Simulation summary

MACE-MPA-0 (machine-learned potential) gives cubic Ag2 Cu1 Sn1 (space group Fm3̄m, cubic) a softest optical mode frequency at q = 0 (negative if unstable) of 78.47 1/cm.

HSE06@PBE predicts that monoclinic O4 Pb3 Sn1 (space group Pm, monoclinic) (-1% biaxial strain parallel to (001)) has a calculated minimum direct band gap of 2.479 eV.

As measured, unstrained BN (h-BN, P63/mmc) has a band gap of 6.1 eV. DFT (LDA) predicts that h-boron nitride (space group P6₃/mmc, hexagonal) (+3% biaxial strain parallel to (0001)) has a calculated bandgap of 3.13 eV.

DFT-PBEsol predicts that orthorhombic O4 V1 W1 (space group Cmmm, orthorhombic) (in the unit cell of NbWO₄) has a DOS near EF (about ±0.2 eV) of 0.572 states/eV per atom and a spin polarisation in the vicinity of the Fermi level of 19.38 %.

Experimentally, unstrained NiFe (P4/mmm) has a volume of 11.49 Å³/atom (diffraction). MACE-MPA-0 (machine-learned potential) gives tetrataenite (NiFe) (ε_[001] = +3%, uniaxial) a cell volume per atom of 11.5 A^3/atom.

DFT-PBE gives SnGeSi2O8 (space group P1) (+3% biaxial strain in the (001) plane, other dimensions held) a strain energy per atom of 8.662 meV per atom and an average in-plane stress (σxx + σyy)/2 (tensile > 0) of 3.153 GPa.

DFT (r2SCAN) gives trigonal C2 Ge5 Sn1 (space group P3m1, trigonal) (remark: doubtful: it includes the strain energy of another functional's geometry) an E_form of 0.55 eV atom⁻¹.

r2SCAN+rVV10 gives TaMo2ReS8 (space group P2/m) (remark: doubtful: it includes the strain energy of another functional's geometry) an E_form of -0.77 eV atom⁻¹.

DFT-PBEsol gives rhombohedral C4 Hf6 N3 Zr1 (space group R3m, rhombohedral) a DOS near EF (about ±0.4 eV) of 0.203 states/eV per atom.

DFT-PBEsol predicts that cubic Cu4 Sc1 Y3 (space group Im3̄m, cubic) (-3% biaxial strain parallel to (001)) has a DOS near EF (about ±0.2 eV) of 0.636 states/eV per atom.

DFT (r2SCAN) predicts that tetragonal Fe2 Ga4 Ge4 Mo1 W1 (space group I4̄2m, tetragonal) (remark: doubtful: it includes the strain energy of another functional's geometry) has an E_form of 0.05 eV atom⁻¹.

TPSS predicts that AgInSn2 (space group P-6m2) has a cell volume per atom of 26.1 A^3/atom.

MACE-MPA-0+D3(BJ) (machine-learned potential) gives tetragonal Ba3 Hf2 O9 Sn1 (space group P4/mmm, tetragonal) a cell volume per atom of 14.5 A^3/atom.

DFT-PBE gives Hg2SeTe (space group P-4m2) (remark: without LO-TO splitting) a top zone-centre optical mode of 135 1/cm.

DFT-PBEsol gives hexagonal C1 Hf3 N2 (space group P6₃22, hexagonal) (+2.4% biaxial strain parallel to (0001)) a cell volume per atom of 12.1 A^3/atom.

DFT-PBE gives orthorhombic In4 Pd1 (space group Ccce, orthorhombic) a unit-cell edge length a of 6.392 angstrom, a cell length b of 12.06 angstrom, a cell parameter along the c axis of 6.413 angstrom, a ρ_calc of 7.599 g/cc and an average nearest-neighbor distance ⟨dNN⟩ of 2.809 angstrom.